Computed values

formula, symmetry, case, functional, remark, result, lab value
ilmenite-type NaNbO3, R-3, -, DFT (PBEsol), -, volume 12.8 Å3/atom, volume = 12.83 Å³/atom (diffraction)
CuCo2Nb, P4/mmm, cell parameters taken from NbRh2Cu, hybrid DFT (HSE06), -, calculated band gap 0.00 eV, -
InScLiCa, F-43m, -, DFT (r2SCAN), -, volume 24.7 Å3/atom, -
half-Heusler BiPtSc, -, -, DFT-LDA, -, enthalpy of formation -1.00 eV per atom, -
SrAuAs, P-6m2, -, hybrid DFT (HSE06), -, volume 24.9 Å3/atom, -
MgCa2S3, P-3m1, -, PET-MAD-S 1.6 (machine-learned potential), -, lowest ω_opt(Γ) (< 0 if imaginary) 128.5 cm-1, -
WMo3O12, Cm, "+2.4% biaxial strain parallel to (001), zero out-of-plane strain", DFT (PBEsol), without LO-TO splitting, highest Γ-point phonon frequency 971 cm-1, -
Zn3SnSe4, R3m, -, optB88-vdW, -, conduction-band effective mass 0.62 mₑ, -